Calculated properties

Experiment gives unstrained Mo (Im-3m) a volume of 15.58 Å³/atom (diffraction). When Mo [Im-3m] (-1% uniaxial strain along [110]) is calculated with DFT (r2SCAN), the volume is 15.6 Å³/atom.
When tetragonal Ta2PbO6 [P4/mmm, no. 123] is calculated with DFT (r2SCAN) (remark: without LO-TO splitting), the highest zone-center phonon frequency is 886 cm-1.